Computed values

NaBaTiBiO₆ in F4̄3m, #216, at 12 GPa / r²SCAN+D3(BJ)-ATM / mean atomic volume: 12.3 Å3/atom
cuprite Cu₂O / CHGNet 0.3.0 (machine-learned potential) / mean atomic volume: 13.1 Å3/atom; vs measured: volume 12.97 Å³/atom (diffraction)